Simulation summary

ScRhNiCu (space group F-43m); HISS; theoretical band gap 0.00 eV
Fe-Au compound FeAu5 (space group Cmmm), on the lattice of PdAu5; r2SCAN+rVV10; theoretical band gap 0.00 eV
Ta2AuAl (space group P4/mmm); DFT (PBEsol) (remark: without LO-TO splitting); highest Γ-point phonon frequency 353 cm-1
PbGeTe4 (space group I422), +0.5% biaxial strain in the (001) plane; MACE-MPA-0 (machine-learned potential); mean atomic volume 31.4 Å^3/atom
V-Ga-Ru compound VGaRu2 (space group P4/mmm); r2SCAN meta-GGA; lowest ω_opt(Γ) (< 0 if imaginary) 135.1 cm-1
Mg3CdO4 (magnesium cadmium oxide) (space group Cmmm); AM05 (remark: without LO-TO splitting); highest Γ-point phonon frequency 565 cm-1
As1 Ba2 O6 Sc1 (space group Fm-3m); SOGGA; incompressibility 163 GPa
Ca2HgF6 (space group Immm), -2.4% biaxial strain in the (001) plane; HSE06 hybrid DFT; theoretical band gap 4.98 eV
Rh-Pt-Ni-Al compound RhPtNiAl3 (space group P3m1); MACE-MPA-0 (machine-learned potential); elastic constant C44 33.44 GPa; Hill-averaged Poisson ratio 0.416; longitudinal sound speed in the polycrystalline material 5.027 km s⁻¹; polycrystalline transverse sound velocity 1.901 km s⁻¹; θ_D from elastic constants 269.7 K
Hf-W-Zn compound HfWZn4 (space group F-43m); DFT-LDA; mean atomic volume 14.0 Å^3/atom
Ruddlesden–Popper Sr3Ti2O7 (space group I4/mmm), +0.75% shear strain between [100] and [001]; optB86b-vdW; theoretical E_g^dir 2.190 eV
Cd4 Hg2 S1 Te5 (space group P3m1); Stillinger-Weber (force field); lowest ω_opt(Γ) (< 0 if imaginary) 23.33 cm-1
Hf-Ni-Ga compound Hf3Ni2Ga (space group P4/mmm); HISS; theoretical band gap 0.00 eV
Rh2Sn3Ge (space group Fmm2); DFT (PBEsol); θ_D from elastic constants 302.0 K
Al5 As1 P4 (space group I-4m2); PET-OMAD-S (machine-learned potential); lowest ω_opt(Γ) (< 0 if imaginary) 81.37 cm-1; mean κ_lat (T = 300 K) 40.04 W/m·K; 300 K lattice thermal conductivity (LTC) transverse to the c axis 47.29 W/m·K; isotopically pure lattice thermal conductivity κ_pure at room temperature, averaged over x, y and z 40.04 W/m·K
LiNbO3-type magnesium titanate (space group R3c); r2SCAN meta-GGA; lattice constant a 5.069 Å; lattice parameter c 13.74 Å; ρ 3.916 g/cm³; mean NN distance 1.888 Å; minimum first-shell distance around O 1.849 Å; distance from O to its farthest first-shell neighbor 2.141 Å [observed: a = 5.077, c = 13.716 Å (LiNbO3-type, quenched from 21 GPa and 1600 °C, measured at ambient pressure, powder X-ray diffraction); MgTiO3 (hexagonal, R-3): density 3.91 g/cm³]
Ba2SrNBi (space group P4/mmm); HSE06 hybrid DFT (remark: doubtful: the gap is so narrow that the bands may be inverted); directionally averaged hole effective mass (harmonic mean) 0.238 m_0
Sr-Mg-Zn-Al compound SrMgZnAl (space group F-43m), at 1.5 GPa; HSE06 hybrid DFT; N(E) within ~0.2 eV of E_F 0.299 states/eV per atom; mean carrier speed at the Fermi energy 9.501 10⁵ m/s
Ag2 Cu1 Sb1 Te4 (space group I-42m); DFT (PBEsol); elastic constant C33 60.48 GPa; elastic constant C44 18.20 GPa; Hill-averaged Poisson ratio 0.399; longitudinal sound speed in the polycrystalline material 3.235 km s⁻¹; polycrystalline transverse sound velocity 1.324 km s⁻¹; θ_D from elastic constants 143.2 K
Zr2PdPt3Al2 (space group P3m1); DFT (PBEsol); elastic constant C33 311.2 GPa; elastic constant C44 57.72 GPa; Hill-averaged Poisson ratio 0.342; longitudinal sound speed in the polycrystalline material 4.888 km s⁻¹; polycrystalline transverse sound velocity 2.397 km s⁻¹; θ_D from elastic constants 312.6 K
Ag3 F1 Se1 (space group R3), on the lattice of Ag3SF; DFT (PBEsol); lowest ω_opt(Γ) (< 0 if imaginary) 61.17 cm-1
Ca2ScO3Cl (space group P4/nmm); DFT (PBEsol); mean atomic volume 15.1 Å^3/atom
cubic Cs2AgTlCl6; r2SCAN+SOC (remark: doubtful: the gap is so narrow that the bands may be crossed or inverted); theoretical band gap 0.08 eV [observed: band gap 2.0 eV]
MgBi2O6 (space group P42/mnm); r2SCAN+SOC; mean atomic volume 12.7 Å^3/atom
Ni3Sn2Pb (space group R32); r2SCAN meta-GGA (remark: without LO-TO splitting); highest Γ-point phonon frequency 249 cm-1
Pt2 S1 Se1 (space group P-4m2), -1% uniaxial strain along [110]; DFT (PBEsol); lowest ω_opt(Γ) (< 0 if imaginary) 97.15 cm-1
Cd4SSe3 (space group Pm); r2SCAN meta-GGA; mean atomic volume 28.0 Å^3/atom
ZrInSi2 (zirconium indium silicide) (space group P4/mmm); r2SCAN meta-GGA; c-axis resistivity–mean free path product 8.488 10⁻¹⁶ Ω m²
Ba2MgH6 (barium magnesium hydride) (space group Fm-3m); PBEsol+D3(BJ); formation enthalpy -0.55 eV per atom
Mg5 S2 Se2 Te1 (space group R3m); r2SCAN+D3(BJ); theoretical band gap 2.06 eV
Mn-Fe compound Mn2Fe (space group C2/c); PBEsol+DMFT; theoretical band gap 0.00 eV
CaZnSi (calcium zinc silicide) (space group Cmcm); r2SCAN+D4; N(E) within ~0.4 eV of E_F 0.239 states/eV per atom